PBE predicts that Er2NiAl6Si4 (R-3m) has a lattice parameter a of 4.104 angstrom and a unit-cell parameter c of 50.13 angstrom.

PBEsol gives TaNbC2 (Pmm2) a lowest optical-branch frequency at the BZ center (negative for an imaginary mode) of 109.4 cm^-1.

PET-OMAD-S (machine-learned potential) predicts that 8H-ZnS (P63mc) (+4.5% uniaxial strain along [0001], other dimensions held) has a strain energy per atom of 16.30 meV per atom and a σ (uniaxial, tension positive) of 5.886 GPa.

PBEsol predicts that MnP-type NiSi (Pnma) (at 4.5 GPa) has a lattice parameter a of 5.074 angstrom, a lattice parameter b of 3.341 angstrom, a unit-cell parameter c of 5.441 angstrom, a theoretical density of 6.248 g cm⁻³, a mean nearest-neighbour (NN) spacing of 2.253 angstrom and a smallest first-neighbour distance of nickel of 2.253 angstrom. In the lab, NiSi (orthorhombic, Pnma) at ambient pressure shows a density of 5.92 g/cm³ (theoretical density). In the lab, NiSi (Pnma) shows a = 5.175, b = 3.332, c = 5.609 Å (diffraction, on the paper's own axes).

r2SCAN predicts that cubic perovskite SrNbO3 (Pm-3m) (-1.5% uniaxial strain along [110]) has a strain energy per atom of 1.779 meV per atom and a σ (uniaxial, tension positive) of -2.946 GPa.

PBE predicts that HfSn2SiO8 (Pmmm) (+2% biaxial strain in the (001) plane) has a m<sub>h</sub>* (harmonic average over directions) of 2.148 mₑ.

PBEsol predicts that NaLiNb<sub>2</sub>O<sub>6</sub> (R3, rhombohedral) (biaxial ε<sub>∥</sub> = +1.5%, (11-20) plane) has an average volume per atom of 12 Å3/atom.

LDA predicts that zinc-blende HgSe (F-43m, cubic) has an average volume per atom of 28 Å3/atom. When it is measured, the volume is 27.98 Å³/atom (diffraction).

PET-OMAD-S+D3(BJ) (machine-learned potential) predicts that InGaTe<sub>2</sub> (P3m1, trigonal) has a formation enthalpy of -0.2 eV atom⁻¹.

PET-OMat-S (machine-learned potential) predicts that ErYInCd (F-43m, cubic) (remark: without LO-TO splitting) has an ω<sub>max</sub>(Γ) of 133 cm^-1.

PBE gives CaNi<sub>4</sub>Sn<sub>2</sub> (I4/mcm, tetragonal) a formation enthalpy of -0.3 eV atom⁻¹.

vdW-DF-cx predicts that WReSe<sub>4</sub> (P-6m2, hexagonal) (remark: doubtful: it includes the strain energy of another functional's geometry) has a formation enthalpy of -0.3 eV atom⁻¹.

PBE gives NiFe (P4mm, tetragonal) (biaxial ε<sub>∥</sub> = -1.5%, (001) plane) a DOS within ~0.2 eV of E<sub>F</sub> of 0.746 states/eV per atom, a spin polarization near the Fermi level of -39.67 %, a maximum site-projected spin moment of 2.607 μ_B, a strain energy per atom of 4.292 meV per atom and an average in-plane stress (tensile positive) of -3.802 GPa. Experimentally, unstrained Fe0.5Ni0.5 (alloy, Fm-3m) has an ordered moment of 2.54 μB (single crystal, for Fe, 300 K, disordered, neutron scattering).

HSE06@PBE gives InAlPAs (Pm) (+3% uniaxial strain along [010]) a theoretical E<sub>gap</sub> of 1.6 eV.

PBEsol gives CsScSeTe (Fmmm, orthorhombic) an average volume per atom of 35 Å3/atom.

r2SCAN gives PbSnP<sub>2</sub> (P3m1, trigonal) (remark: doubtful: it includes the strain energy of another functional's geometry) a formation enthalpy of 0.0 eV atom⁻¹.